Computed values

At the r²SCAN level, B2 YAu (Pm-3m, no. 221) shows a calculated bandgap energy of 0.0 eV.
At the HSE06 level, wurtzite ZnTe (P63mc) (+2% uniaxial strain along [11-20], other dimensions held) shows a calculated bandgap energy of 2.1 eV. Experiment gives ZnTe (P63mc) a band gap of 2.3 eV (nanostructure, micro-photoluminescence of single nanowires at room temperature).
According to r²SCAN, intermetallic AgCuCd₄ (C2/m, no. 12) has a calculated bandgap energy of 0.0 eV.
At the PBEsol level, the titanium hafnium tantalum silicide TiHf₂TaSi₄ (Pmmm, no. 47) (-0.75% [100] uniaxial strain) shows a calculated bandgap energy of 0.0 eV.
At the PBEsol level, Hg7Cu (Cmmm) shows a calculated bandgap energy of 0.0 eV.
According to MS-PBEl, Ge₃Sc₂Se₃Te₃ (R3m, no. 160) (at a pressure of 4 GPa) has a calculated bandgap energy of 0.0 eV.
At the PBEsol level, the lead ruthenium oxide PbRuO₃ (Pnma, no. 62) (at a pressure of 8 GPa) shows a calculated bandgap energy of 0.0 eV.
According to revM11, CsPbBr3 (P4/mbm) has a calculated bandgap energy of 7.2 eV.
At the BLYP level, intermetallic Sr₂InBi₅ (Cmmm, no. 65) shows a calculated bandgap energy of 0.0 eV.
At the HSE06 level, hexagonal Co₃N (under biaxial strain of -1% in the (11-20) plane) shows a calculated bandgap energy of 0.0 eV.
At the r²SCAN level, the zirconium aluminum tin carbide Zr₆AlSnC₂ (Fm-3m, no. 225) (cell parameters taken from Ti₆AlSnC₂) shows a calculated bandgap energy of 0.0 eV.
According to r²SCAN+rVV10, C3H5AuIN (P21/m) has a calculated bandgap energy of 3.6 eV.
At the r²SCAN level, intermetallic Ru₁₂Al₂Ga (I4/m, no. 87) shows a calculated bandgap energy of 0.0 eV.
At the PBEsol+DMFT level, Sr2RhCdN (P4/mmm) (-2% uniaxial strain along [001]) shows a calculated bandgap energy of 0.0 eV.
According to optB88-vdW, B3N2As (R32) (-2.25% biaxial strain in the (0001) plane, other dimensions held) has a calculated bandgap energy of 1.0 eV.
According to TPSS, the scandium titanium lead nitride ScTiPbN (P-3m1, no. 164) has a calculated bandgap energy of 0.0 eV.
At the r²SCAN level, Ti2GaC MAX phase (P63/mmc) (+3% biaxial strain in the (11-20) plane) shows a calculated bandgap energy of 0.0 eV.
At the TASK level, C18H10Cl2As2O4 (P21/c) shows a calculated bandgap energy of 0.0 eV.
At the HSE06 level, In₄BAs₃Sb₂ (Cm, no. 8) (under biaxial strain of +2% in the (001) plane) shows a calculated bandgap energy of 0.2 eV.
At the LDA level, intermetallic NiCo₂Ga₃ (P4/mmm, no. 123) shows a calculated bandgap energy of 0.0 eV.
According to SCAN, SnHfS₂Te₂ (Imma, no. 74) has a calculated bandgap energy of 0.0 eV.
At the PBEsol level, the strontium manganese cadmium phosphide SrMnCdP (P4/nmm, no. 129) (cell parameters taken from SrMnZnP) shows a calculated bandgap energy of 0.0 eV.
According to HSE06, intermetallic Ni₂AgCu₅ (Pmm2, no. 25) (-3% uniaxial deformation along [100], cell otherwise fixed) has a calculated bandgap energy of 0.0 eV.
At the PBEsol level, TaNi3Si2 (C2/m) shows a calculated bandgap energy of 0.0 eV.
At the SOGGA11-X level, CsIF₂ (P6₃/mmc, no. 194) shows a calculated bandgap energy of 5.8 eV.
According to M05-2X, MgRb₂IBr₃ (Immm, no. 71) (at a pressure of 6 GPa) has a calculated bandgap energy of 7.5 eV.
According to rev-vdW-DF2, ordered Cd₀.₅Zn₀.₅SnO₂ (Imm2, no. 44) (cell parameters taken from MgSn₂ZnO₄) has a calculated bandgap energy of 0.9 eV.
According to AM05, SrAu3Ga2 (P6/mmm) has a calculated bandgap energy of 0.0 eV.
At the HSE06 level, the zirconium aluminum nitride Zr₃AlN (Cmcm, no. 63) (under biaxial strain of +1.6% in the (010) plane) shows a calculated bandgap energy of 0.0 eV.
At the HISS level, C3S8 (P-1) shows a calculated bandgap energy of 2.6 eV.
At the HSE06 level, ZnSr₂AsPO₈ (R3m, no. 160) shows a calculated bandgap energy of 4.1 eV.
At the HSE06 level, Si2H2Cl4 (P21/c) (+1% uniaxial strain along [001]) shows a calculated bandgap energy of 5.8 eV.